First-principles data

CuPt<sub>7</sub> (Fm-3m), Zr atom occupying a Cu lattice site (Zr<sub>Cu</sub>), 1 in 4 | r2SCAN | lattice parameter along the a axis 7.845 Å | average distance from the dopant site to its 12 nearest neighbors 2.804 Å | ΔV<sub>atom</sub>/V<sub>atom</sub> 1.534 %
Mo<sub>2</sub>NiRu<sub>3</sub> (P-6m2), W atom occupying a Mo lattice site (W<sub>Mo</sub>), 25% W | PBEsol | lattice parameter along the a axis 2.725 Å | length of lattice vector c 12.75 Å | average distance from the dopant site to its 12 nearest neighbors 2.711 Å | ΔV<sub>atom</sub>/V<sub>atom</sub> 0.373 %
perovskite GeO<sub>3</sub>Zn (Pnma), In atom occupying a Zn lattice site (In<sub>Zn</sub>), 1 in 8 | r2SCAN | lattice parameter along the a axis 5.124 Å | b lattice parameter 7.392 Å | length of lattice vector c 5.046 Å | average distance from the dopant site to its 4 nearest neighbors 2.141 Å | ΔV<sub>atom</sub>/V<sub>atom</sub> 3.193 %
B<sub>3</sub>P<sub>2</sub>Sb (Imm2), Ge atom occupying a B lattice site (Ge<sub>B</sub>) (next to 3 P and 1 Sb), 1 in 27 | r2SCAN | lattice parameter along the a axis 3.395 Å | b lattice parameter 10.15 Å | length of lattice vector c 4.806 Å | average distance from the dopant site to its 4 nearest neighbors 2.313 Å | ΔV<sub>atom</sub>/V<sub>atom</sub> 2.076 %
AlGd<sub>3</sub>MgS<sub>7</sub> (P6<sub>3</sub>) | PBEsol | lattice parameter along the a axis 9.644 Å | length of lattice vector c 6.082 Å
Ga<sub>4</sub>La<sub>2</sub>MgZn<sub>3</sub> (C222), Sn atom occupying a Ga lattice site (Sn<sub>Ga</sub>) (site 2 of 3), 1 in 12 | r2SCAN | lattice parameter along the a axis 6.157 Å | b lattice parameter 6.169 Å | length of lattice vector c 10.82 Å | average distance from the dopant site to its 4 nearest neighbors 2.704 Å | ΔV<sub>atom</sub>/V<sub>atom</sub> 1.431 %
Ag2CuSiS4 (I-4), Co substituting for Cu, 1 in 4 | PBEsol | lattice parameter along the a axis 5.503 Å | length of lattice vector c 10.27 Å | average distance from the dopant site to its 4 nearest neighbors 2.195 Å | ΔV<sub>atom</sub>/V<sub>atom</sub> -0.218 %
Mg5Ni (P-62m) | r2SCAN | lattice parameter along the a axis 5.246 Å | length of lattice vector c 4.766 Å
cubic Cl<sub>3</sub>MgRb, Cu atom occupying a Mg lattice site (Cu<sub>Mg</sub>), 1 in 7 | r2SCAN | lattice parameter along the a axis 4.990 Å | average distance from the dopant site to its 6 nearest neighbors 2.452 Å | ΔV<sub>atom</sub>/V<sub>atom</sub> -0.931 %
Mn<sub>4</sub>O<sub>8</sub>Sn (C2/m), S atom occupying an O lattice site (S<sub>O</sub>) (site 2 of 3), 1 in 16 | HSE06 (remark: not the ground state) | lattice parameter along the a axis 10.39 Å | b lattice parameter 5.640 Å | length of lattice vector c 5.905 Å | average distance from the dopant site to its 3 nearest neighbors 2.318 Å | ΔV<sub>atom</sub>/V<sub>atom</sub> 5.041 %
Au<sub>4</sub>Ba<sub>2</sub>SbSn<sub>3</sub> (C222), In atom occupying an Au lattice site (In<sub>Au</sub>) (site 1 of 3), 1 in 12 | PBEsol | lattice parameter along the a axis 6.775 Å | b lattice parameter 6.794 Å | length of lattice vector c 11.27 Å | average distance from the dopant site to its 4 nearest neighbors 2.909 Å | ΔV<sub>atom</sub>/V<sub>atom</sub> 0.832 %
Mo<sub>2</sub>S<sub>8</sub>VZr (Imm2), W atom occupying a Mo lattice site (W<sub>Mo</sub>), 1 in 4 | r2SCAN+D3(BJ) | lattice parameter along the a axis 3.268 Å | b lattice parameter 24.33 Å | length of lattice vector c 5.666 Å | average distance from the dopant site to its 6 nearest neighbors 2.418 Å | ΔV<sub>atom</sub>/V<sub>atom</sub> 0.078 %
BiGaO<sub>3</sub> (Pcca) | HSE06 | lattice parameter along the a axis 5.440 Å | b lattice parameter 5.124 Å | length of lattice vector c 10.06 Å | mass density 7.739 g cm⁻³ | mean distance to the closest neighbouring atom 1.916 Å | minimum atomic pair distance r<sub>min</sub> 1.853 Å; vs observed: a = 5.416, b = 5.133, c = 9.937 Å (time-of-flight neutron powder diffraction, on the paper's own axes)
Sb<sub>2</sub>Se<sub>2</sub>Te (R3m) | r2SCAN+rVV10 | lattice parameter along the a axis 4.119 Å | length of lattice vector c 29.59 Å; vs observed: a = 4.112, c = 29.495 Å (diffraction)
rutile O<sub>2</sub>Ti (P4<sub>2</sub>/mnm), Sr atom occupying a Ti lattice site (Sr<sub>Ti</sub>), 1 in 16 | r2SCAN | lattice parameter along the a axis 4.649 Å | length of lattice vector c 3.010 Å | average distance from the dopant site to its 6 nearest neighbors 2.336 Å | ΔV<sub>atom</sub>/V<sub>atom</sub> 4.190 %
CoCu<sub>4</sub>Ni<sub>3</sub> (P4mm), Cd atom occupying a Cu lattice site (Cd<sub>Cu</sub>) (site 2 of 3), 1 in 16 | r2SCAN | lattice parameter along the a axis 3.546 Å | length of lattice vector c 7.165 Å | average distance from the dopant site to its 12 nearest neighbors 2.596 Å | ΔV<sub>atom</sub>/V<sub>atom</sub> 2.238 %
Bi<sub>2</sub>O<sub>2</sub>Sr<sub>5</sub> (P4/mmm), Lu atom occupying a Sr lattice site (Lu<sub>Sr</sub>) (12-fold site), 1 in 20 | r2SCAN | lattice parameter along the a axis 5.074 Å | length of lattice vector c 10.04 Å | average distance from the dopant site to its 2 nearest neighbors 2.163 Å | ΔV<sub>atom</sub>/V<sub>atom</sub> -0.853 %
BaPdAgSb2 (Cmme), Ge substituting for Sb (4-fold site), 1 in 12 | r2SCAN | lattice parameter along the a axis 6.750 Å | b lattice parameter 6.772 Å | length of lattice vector c 11.13 Å | average distance from the dopant site to its 4 nearest neighbors 2.607 Å | ΔV<sub>atom</sub>/V<sub>atom</sub> -1.168 %
CuGe<sub>2</sub>Hf (P4/nmm) | r2SCAN | lattice parameter along the a axis 3.768 Å | length of lattice vector c 9.089 Å | mass density 9.969 g cm⁻³ | mean distance to the closest neighbouring atom 2.592 Å | minimum atomic pair distance r<sub>min</sub> 2.461 Å
famatinite Cu<sub>3</sub>S<sub>4</sub>Sb (I-42m), Pd atom occupying a Sb lattice site (Pd<sub>Sb</sub>), 1 in 4 | r2SCAN | lattice parameter along the a axis 5.349 Å | length of lattice vector c 10.61 Å | average distance from the dopant site to its 4 nearest neighbors 2.330 Å | ΔV<sub>atom</sub>/V<sub>atom</sub> -2.035 %
CoCu<sub>2</sub>Ru (P4/mmm), Mn atom occupying a Co lattice site (Mn<sub>Co</sub>), 1 in 9 | PBEsol | lattice parameter along the a axis 2.499 Å | length of lattice vector c 7.594 Å | average distance from the dopant site to its 12 nearest neighbors 2.540 Å | ΔV<sub>atom</sub>/V<sub>atom</sub> 0.454 %
CdCsLaTe<sub>3</sub> (Cmcm), Se atom occupying a Te lattice site (Se<sub>Te</sub>) (4-fold site), 1 in 18 | r2SCAN | lattice parameter along the a axis 4.689 Å | b lattice parameter 16.98 Å | length of lattice vector c 12.22 Å | average distance from the dopant site to its 4 nearest neighbors 2.931 Å | ΔV<sub>atom</sub>/V<sub>atom</sub> -1.296 %
gamma-O<sub>5</sub>Ti<sub>3</sub>, Ru atom occupying a Ti lattice site (Ru<sub>Ti</sub>) (site 2 of 2), 1 in 12 | r2SCAN | lattice parameter along the a axis 10.16 Å | b lattice parameter 5.016 Å | length of lattice vector c 7.201 Å | average distance from the dopant site to its 6 nearest neighbors 2.082 Å | ΔV<sub>atom</sub>/V<sub>atom</sub> 0.686 %
Al<sub>4</sub>Co<sub>5</sub>Ge (P4/mmm), Au atom occupying a Co lattice site (Au<sub>Co</sub>) (site 2 of 3), 1 in 20 | PBEsol | lattice parameter along the a axis 2.855 Å | length of lattice vector c 14.24 Å | average distance from the dopant site to its 8 nearest neighbors 2.578 Å | ΔV<sub>atom</sub>/V<sub>atom</sub> 2.151 %